- BiInO3 (Pnma), Cd substituting for Bi, 1 in 8: DFT (PBEsol) (remark: doubtful) net μ_spin per cell 0.418 μB, largest on-site spin moment 0.023 μB
- WSnS4 (Cm): rVV10 near-Fermi-level density of states (DOS, window half-width ≈ 0.2 eV) 0.348 states/eV per atom, G_H 16.60 GPa, Young's modulus (Voigt–Reuss–Hill average) 42.78 GPa, Poisson's ratio from the Hill-averaged bulk and shear moduli 0.288
- Cd3HgS3Se (Cm): HSE06 hybrid DFT theoretical E_g^dir 1.411 eV
- NpCo2 (Fd-3m), Au on the Co site (Au_Co), 1 out of 16: DFT-LDA (remark: doubtful: it includes the strain energy of another functional's geometry) substitution energy E_sub 1.08 eV
- Pt2Zn3Sn2 (P63/mmc), neutral native Zn interstitial (Zn_i), vs. pure elements, 42 atoms/cell: r2SCAN meta-GGA (remark: doubtful) formation energy E_f 1.33 eV
- Föppl-structure LiO, Ta on the Li site (Ta_Li) (site 2 of 2), 1 out of 16: r²SCANh (remark: doubtful: the moment doesn't fit the electron count, so bands are partly filled on this k-mesh) theoretical maximum gap around the Fermi energy 3.917 eV, theoretical energy gap between occupied and unoccupied states 0.000 eV, net μ_spin per cell 1 μB, largest on-site spin moment 0.427 μB; vs observed: undoped LiO (P63/mmc): optical gap 3.0 eV (powder, 295 K, UV/Vis diffuse reflectance)
- Mg4SeO3 (Pm-3m): HSE06+BSE reflectivity at 589 nm 12.62 %, index of refraction at 589 nm 2.102
- MoGe5N8 (Pmna), distant pair: HSE06 hybrid DFT theoretical energy gap between occupied and unoccupied states 0.726 eV, net μ_spin per cell 4 μB, largest on-site spin moment 1.260 μB
- HfPd5Al (P4/mmm), Cd on the Pd site (Cd_Pd) (12-fold site), 1 out of 20: r2SCAN meta-GGA near-Fermi-level density of states (DOS, window half-width ≈ 0.4 eV) 0.136 states/eV per atom
- Sc8Ge3BiTe4 (R-3m), neutral vacancy on the Te sublattice (V_Te) (site 2 of 2), 32-atom supercell: DFT-LDA near-Fermi-level density of states (DOS, window half-width ≈ 0.4 eV) 0.412 states/eV per atom
- (0001) Ca4Ag2Ga surface (R-3m), 8.3 Å thick film: HISS near-Fermi-level density of states (DOS, window half-width ≈ 0.2 eV) 0.583 states/eV per atom
- Pb5STe3Se (Imm2): r2SCAN meta-GGA formation energy -0.54 eV atom⁻¹
- PrNi4Cd (F-43m), Ga on the Cd site (Ga_Cd), 1 out of 4: DFT (PBEsol) lattice parameter a 6.931 Å, mean distance between the dopant and its 16 nearest neighbours 2.882 Å, change in cell volume per atom -1.022 %
- SrCo3B2 (P6/mmm), neutral vacancy on the Sr sublattice (V_Sr), 36-atom supercell: r2SCAN meta-GGA near-Fermi-level density of states (DOS, window half-width ≈ 0.4 eV) 0.426 states/eV per atom
- (110) LiTlSe2 surface (I-42d), 8.4 Å thick film: r2SCAN meta-GGA surface energy per unit area 0.36 J m⁻²
- Ca5Bi3 (P63/mcm), Ge on the Bi site (Ge_Bi), 1 out of 12: r²SCAN+SOC (remark: doubtful: it includes the strain energy of another functional's geometry) substitution energy E_sub 0.66 eV